When ScNiGa2 in Cmcm, no. 63 is calculated with DFT (r2SCAN), the length of lattice vector a is 4.010 Å, the length of lattice vector b is 9.517 Å, the c is 6.412 Å, the density is 6.598 g/cm3, the average nearest-neighbour interatomic distance is 2.490 Å and the mean Sc–neighbor distance (13 nearest neighbors) is 2.952 Å. As measured, ScNiGa2 (Cmcm) has a = 4.037, b = 9.552, c = 6.467 Å (diffraction, on the paper's own axes).